Calculated properties

Within PBEsol, Ga2ZnPdSr in I-4m2, No. 119 is found to have an electronic density of states near the Fermi level (within about 0.2 eV) of 0.532 states/eV per atom, an arithmetic mean of the Voigt and Reuss shear moduli of 19.56 GPa, a Hill-averaged Young's modulus of 53.68 GPa, a second-order elastic constant C11 of 112.6 GPa, a second-order elastic constant C12 of 27.80 GPa and a second-order elastic constant C13 of 65.53 GPa.
The (0001) surface of VCo3 in P63/mmc (6.0 Å film) was studied in r2SCAN (remark: doubtful), where its magnetic moment equals 0.60 μB per atom.
Within HSE06, a neutral Mg antisite on the As site (6-fold site) in Ru6MgAs4 in P-6m2, No. 187 (33-atom cell, from the pure elements) (remark: doubtful: it includes the strain energy of another functional's geometry) is found to have an E_form of 3.13 eV.
The (100) surface of GdCu2Si2 in I4/mmm (7.9 Å film) was studied in r2SCAN, where its magnetic moment equals 1.49 μB per atom.
A neutral Sn antisite on the Hf site (site 3 of 3) in SnHf3SSe7 in P3m1, No. 156 (36-atom cell, from the pure elements) was studied in optB86b-vdW (remark: doubtful: it includes the strain energy of another functional's geometry), where its E_form equals 3.47 eV.
Within HSE06+D3, an atomically thin sheet of Zr3SSe5 in P31m, No. 157 (2 layers) is found to have a calculated minimum direct band gap of 1.957 eV.
Within PBEsol, the WNb(0 0 1) surface in P4/nmm, No. 129 (6.5 Å film) is found to have a γ_surf of 3.27 J/m².
An atomically thin sheet of W2SeTe3 in Pm, No. 6 (4 layers) was studied in HSE06+D3(BJ), where its electronic density of states near the Fermi level (within about 0.2 eV) equals 0.122 states/eV per atom.
Within r2SCAN, C at the H position (9-fold site) in PuH3 (plutonium trihydride) in P6_3/mmc, No. 194 (16.7% C) (remark: not the ground state) is found to have an electronic density of states near the Fermi level (within about 0.4 eV) of 0.611 states/eV per atom, a spin polarisation near the Fermi level of 87.25 %, a net magnetic moment of the simulation cell (spin only) of 8.937 μB and a maximum site-projected spin moment of 4.565 μB.
In substituting for Mn in ScMnF5 in C2/c (1 in 4) was studied in PBEsol, where its calculated largest E_g near the Fermi energy equals 1.799 eV and its calculated occupied-unoccupied gap equals 0.344 eV.
Within PBEsol, the (010) surface of In2GaP2Sb in Cm (4.2 Å film) is found to have a γ_surf of 0.47 J/m².
Within WC, a (001)-oriented slab of Co4Fe3 (about 10 Å thick ({100} on the underlying cubic axes), with Ni for the outermost Co) is found to have a magnetic moment of 1.92 μB per atom.
ScSbO4 in I4_1md, No. 109 was studied in vdW-DF-cx, where its calculated largest E_g near the Fermi energy equals 1.089 eV and its calculated occupied-unoccupied gap equals 1.089 eV.
The neutral Tl vacancy (site 2 of 2) in Tl3NaBr4 in Cmmm, No. 65 (32-atom cell, from the pure elements) was studied in PBEsol, where its E_form equals 1.59 eV.
Cd3Mg2S3Te2 in R3m, No. 160 was studied in SevenNet-l3i5 (machine-learned potential), where its V/N equals 28.9 A^3/atom.
Within HSE06, Li at the Ga position in GaPt2Ca2 in P-1, No. 2 (1 in 6) is found to have a substitution energy E_sub of 1.12 eV.
The neutral Al vacancy (site 1 of 4) in Al7Ni5Rh2 in P2/m, No. 10 (28-atom cell) was studied in r²SCAN+rVV10, where its electronic density of states near the Fermi level (within about 0.4 eV) equals 0.468 states/eV per atom.
The (11-20) surface of YSeF (yttrium fluoroselenide) in P6_3/mmc, No. 194 (7.9 Å film) was studied in r²SCAN+SOC, where its γ_surf equals 0.74 J/m².
A neutral Cl vacancy (2-fold site) in KAgCl3 in C2/c (30-atom cell) was studied in vdW-DF, where its maximum site-projected spin moment equals 0.227 μB.
Within HSE06, BiY4As2Se in P2/m, No. 10 is found to have an electronic density of states near the Fermi level (within about 0.4 eV) of 0.236 states/eV per atom.
As measured, ZrSe2 (P-3m1) has a smallest direct gap of 1.61 eV. Within HSE03, ZrSe2 (zirconium diselenide) in P-6m2, No. 187 is found to have a calculated minimum direct band gap of 1.528 eV.
Within HSE06, the neutral F vacancy (site 1 of 3) in GaCrInF6 in C2, No. 5 (27-atom cell, from the pure elements) is found to have an E_form of 4.58 eV.
the TiZrMgO5(1 0 0) surface in C2/m, No. 12 (10.0 Å film) was studied in WC, where its IP equals 7.15 eV.
Within HSE06, Ni3FeMn4Ge4 in Imm2, No. 44 is found to have a magnetic moment of 1.43 μB per atom.